## monoclinic Zn3CdO4 (space group No. 8)
MACE-MPA-0 (machine-learned potential) results
bulk modulus: 113 GPa

## Cu (copper)
optB88-vdW results
volume: 12.2 Å³ per atom
observed: volume = 11.79 Å³/atom (293 K, diffraction)

## orthorhombic AgCr3Tb3 (space group No. 62)
DFT (PBE) results
lattice constant a: 17.35 Å
lattice constant b: 3.519 Å
lattice constant c: 10.01 Å

## tetragonal HgMg2SeTe2 (space group No. 119)
PBEsol+D3 results
remark: without LO-TO splitting
highest zone-center phonon frequency: 284 cm⁻¹

## orthorhombic Ga2AsSb (space group No. 25), +2.4% biaxial strain in the (100) plane
DFT (PBE) results
volume: 27.8 Å³ per atom

## orthorhombic CoW5 (space group No. 65), at 2.5 GPa
EAM (force field) results
volume: 15.3 Å³ per atom

## orthorhombic TiTaSi2 (space group No. 65), -0.8% biaxial strain in the (010) plane
PET-OMAD-S (machine-learned potential) results
lowest optical phonon at the zone centre (negative if imaginary): -67.17 cm⁻¹

## tetragonal InSe (indium(II) selenide) (space group No. 140), on the lattice of InTe
DFT (PBEsol) results
remark: without LO-TO splitting
highest zone-center phonon frequency: 213 cm⁻¹
observed: unstrained InSe (gamma (layered), R3m): highest zone-centre phonon = 227 cm⁻¹ (Raman)